Computed values

## orthorhombic ordered Mg$_{0.2}$Hg$_{0.4}$Zn$_{0.4}$S (#44)
r2SCAN results
enthalpy of formation: -0.79 eV per atom

## rock-salt NaF (#225), -2% equibiaxial strain in (001)
GW (G0W0 from PBE) results
calculated direct band gap: 11.09 eV
lab value: unstrained NaF (Fm-3m): band gap = 11.5 eV

## monoclinic ordered GaP$_{0.625}$As$_{0.375}$ (#6), +1% equibiaxial strain in (100)
PBE results
strain energy per atom: 2.028 meV atom⁻¹
mean in-plane stress σ$_∥$ (positive = tensile): 1.530 GPa

## orthorhombic YCu$_6$Al$_6$ (#71)
PBE results
density of electronic states g(E) within roughly 0.4 eV on either side of the Fermi level: 0.279 states/eV per atom